crystal, space group, system, method, calculated band gap [eV], experimental value
WTaHf2Si2, P21/m, 4:4 superlattice, PBEsol, 0.00, -
InHfSc2, P4/mmm, -, HSE06, 0.00, -
Au3RbKCsAs2, R-3m, 2:2 superlattice, HSE06, 1.78, -
GaInSe2, -, "sheet, bilayer, one layer rotated by 180°, Se directly above Se", HSE06+D3(BJ), 2.06, -
3R-WS2, R3m, -, HSE06+D3(BJ), 1.33, optical gap = 2.07 eV (3R)
ZrSeHI, -, "sheet, bilayer, one layer rotated by 180°, Se directly above H", r2SCAN, 0.51, -
PbAg2Se3, Cmc21, -, PBEsol, 0.00, -
AuLa2LiO2TeS, Pm, 2:2 superlattice, HSE06, 2.21, -
ZnAg2GeTe4, I-4, -, MS2, 0.27, -
Ti4CO2N, P4/mmm, 1 + 1 superlattice, PBEsol+DMFT, 0.00, -
Cu2GeS3, Imm2, -, TM, 0.00, "Cu2GeS3 (Cc): band gap = 1.65 eV (powder, 295 K, quantum-efficiency edge)"
CdSiO3, Pm-3m, -, RS-DDH, 3.20, "CdSiO3 (P21/c): band gap = 5.1 eV (powder, 10 K, synchrotron UV-VUV luminescence excitation edge)"
WTaAs2, Pmc21, 1:1 superlattice, HSE06, 0.00, -
AsTe, Fm-3m, -, r2SCAN, 0.00, -
SnSe, P21/m, -, N12-SX, 0.62, "SnSe (phase not stated): band gap = 0.9 eV (indirect, bulk)"
TaNbAu8Ag2, P4/mmm, 2 + 2 superlattice, GAM, 0.00, -